Computed values

Within MACE-MPA-0 (machine-learned potential), HgBe2S3 (P63mc) is found to have a bulk modulus of 68 GPa.
Within LDA, MoLiCsO4 (I-4, No. 82) is found to have a formation energy of -2.44 eV/atom.
PtRbCsCl6 (F-43m, No. 216) was studied in PET-MAD-S 1.6 (machine-learned potential) (remark: without LO-TO splitting), where its highest zone-center phonon equals 333 cm-1.
Within GGA-PBEsol, Fe3O4 (Fd-3m, No. 227) (-0.8% biaxial strain in the (110) plane) (remark: not the ground state) is found to have a volume of 9.3 Å³/atom. In the lab, unstrained Fe3O4 (Fd-3m) shows a volume of 10.57 Å³/atom (diffraction).
rock-salt MgS (Fm-3m) (+5.4% shear strain between [001] and [110]) was studied in r²SCAN, where its hole mass (harmonic mean over directions) equals 0.525 m_e, its energy relative to the unstrained cell equals 9.666 meV/atom and its shear stress equals 3.261 GPa.
TaAlO4 (C2/m, No. 12) was studied in PBE0@PBE, where its calculated smallest direct gap equals 6.965 eV.
Within PW91, a 2D sheet of SnPbGeTe4 (remark: doubtful) is found to have a work function of 5.16 eV.
IrCaS2O (Cmcm, No. 63) was studied in r²SCAN, where its volume equals 16.3 Å³/atom.
AlB2-type LuSi2 (+1.5% biaxial strain in the (0001) plane, other dimensions held) was studied in r²SCAN, where its density of states within about 0.2 eV of the Fermi level equals 0.527 states/eV per atom, its mean Fermi velocity equals 7.361 10⁵ m/s, its energy relative to the unstrained cell equals 5.986 meV/atom and its mean in-plane stress, positive in tension equals 3.563 GPa.
Zr2Al2O7 (C2/m, No. 12) (at 8 GPa) was studied in GGA-PBEsol, where its calculated smallest direct gap equals 3.406 eV.
GeBiSbTe4 (R-3m, No. 166) (at 8 GPa) was studied in rVV10, where its volume equals 28.7 Å³/atom.
Within MEAM (force field), Al2NiCo (P4/mmm, No. 123) (remark: doubtful: it relaxed to a cell whose proportions differ from the given one's by over 8%) is found to have a lowest optical phonon at the zone centre (negative if imaginary) of 145.2 cm⁻¹.